Computed values

HSE06 predicts that Ir3 Pt1 [P4/mmm, #123] (remark: doubtful: it includes the strain energy of another functional's geometry) has a formation energy from the elements of 0.05 eV per atom.
PBEsol gives Al1 N3 Sc2 [I4/mmm, #139] an elastic stiffness constant C44 of 183.2 GPa, a Poisson's ratio (Voigt–Reuss–Hill average) of 0.195, a polycrystalline P-wave velocity of 10.17 km/s, a shear sound speed (polycrystalline) of 6.262 km/s and a Θ_D (elastic) of 944.1 K.
HSE06+D3(BJ) gives an Y-on-Nb substitution (Y_Nb) in Nb1 S8 V2 W1 [P3m1, #156] (1 in 4) a density of electronic states g(E) within roughly 0.4 eV on either side of the Fermi level of 0.105 states/eV per atom, a spin polarization ratio near the Fermi energy of 13.59 %, a total magnetic moment per cell of 7.971 μ_B and a max. atomic spin moment m_s of 1.073 μ_B.
SCAN gives L10 CoPt [P4/mmm] a density of electronic states g(E) within roughly 0.4 eV on either side of the Fermi level of 0.812 states/eV per atom, a spin polarization ratio near the Fermi energy of -61.18 % and a max. atomic spin moment m_s of 2.193 μ_B. In the lab, CoPt (P4/mmm) shows an ordered moment of 1.7 μB (for Co, on a powder).
PBEsol gives a neutral Sc-on-Cu antisite defect (ScCu) in Al1 Cu4 Sc1 [F-43m, #216] (24-atom cell, from the pure elements) an E_f of 1.52 eV.
rVV10 gives a neutral Se vacancy (VSe) (site 1 of 4) in Pt2 S1 Se2 Te1 [Pm, #6] (24-atom cell) a density of electronic states g(E) within roughly 0.4 eV on either side of the Fermi level of 0.362 states/eV per atom.
HSE06 predicts that the (100) surface of Ni3Al [Pmmn] (8.1 Å film) has a WF of 4.84 eV.
PBEsol gives a neutral Li vacancy (VLi) in Cs1 I2 Li1 [P4/nmm, #129] (64-atom cell, from the pure elements) an E_f of 3.01 eV.
HSE06 gives La3ScNi8 [Cm] a density of electronic states g(E) within roughly 0.4 eV on either side of the Fermi level of 0.407 states/eV per atom.
HSE06 gives a (110) slab of I5 K1 Rb4 [I4/mmm, #139] (14.5 Å film) a calculated energy band gap of 4.82 eV.
r2SCAN predicts that a (10-10) slab of Al1 Ga2 Ni4 Y1 [R-3m, #166] (4.6 Å film) has a γ_surf of 1.59 J/m^2.
rev-vdW-DF2 gives a Ga-on-B substitution (GaB) in B4 Ba1 Pt4 [I4/m, #87] (1 in 12) a density of electronic states g(E) within roughly 0.4 eV on either side of the Fermi level of 0.264 states/eV per atom.
HSE06 gives a Co-on-Ga substitution (CoGa) in wurtz-stannite AgCd2GaS4 (1 in 4) a calculated largest energy gap near the Fermi level of 1.394 eV, a calculated E_LUMO − E_HOMO of 1.394 eV, a total magnetic moment per cell of 4 μ_B and a max. atomic spin moment m_s of 2.804 μ_B. In the lab, undoped AgCd2GaS4 (Pmn21) shows a band gap of 2.15 eV (300 K).
PBEsol gives the (001) surface of Ca2NF [Fd-3m] (9.9 Å film) an E_vac − E_CBM of 1.54 eV.
HSE06 predicts that a F-on-O substitution (FO) (site 2 of 3) in Ba1 Cl2 O6 [Fdd2, #43] (1 in 24) has an a-axis length of 11.95 Å, a unit-cell parameter b of 13.36 Å, a lattice constant c of 7.998 Å, an average nearest-neighbor distance at the doped site of 2.470 Å and a change in average atomic volume of 2.179 %.
SCAN+rVV10 predicts that a neutral Cu vacancy (VCu) (next to 8 Al and 3 Ru) in Al6 Co1 Cu2 Ru1 [P3m1, #156] (40-atom cell, from the pure elements) (remark: doubtful: it includes the strain energy of another functional's geometry) has an E_f of 1.79 eV.
r2SCAN+D4 gives a (100) slab of Ba1 O3 Sr2 [Immm, #71] (3.7 Å film) an ionization energy of 3.16 eV.
SG4 gives a (100) slab of Ag1 Cu3 [P4/nmm, #129] (8.2 Å film) (remark: doubtful: it includes the strain energy of another functional's geometry) a γ_surf of 1.62 J/m^2.
r2SCAN+rVV10+SOC gives an I-on-Cl substitution (ICl) in Ac2 Cl1 N1 O1 [P3m1, #156] (1 in 9) (remark: doubtful: it includes the strain energy of another functional's geometry) a substitutional energy of 1.43 eV.
r2SCAN+D3(BJ) predicts that a nanosheet of Rh1 S3 Sb1 [P21/m, #11] (3 layers) has an average nearest-neighbor distance of 2.427 Å, a height difference Δz between the highest and lowest atoms of 23.99 Å and an average interlayer spacing of 8.947 Å.
HISS gives a neutral In vacancy in InGaAl2N4 [I-42m] (40-atom cell) a calculated E_LUMO − E_HOMO of 1.043 eV, a total magnetic moment per cell of 3 μ_B and a max. atomic spin moment m_s of 0.585 μ_B.
HSE06 gives a (001) slab of Ag1 Cr2 S4 [C2/m, #12] (5.3 Å film) (remark: doubtful) a magnetic moment per atom of 0.21 μ_B/atom.
r2SCAN predicts that a nanosheet of Sb1 Sc1 Se2 Te1 (remark: doubtful) has an E_vac − E_CBM of 3.80 eV.
PBEsol predicts that a (110) slab of Co2 Sc1 Ti1 [Fm-3m, #225] (8.5 Å film) has a magnetic moment per atom of 0.00 μ_B/atom.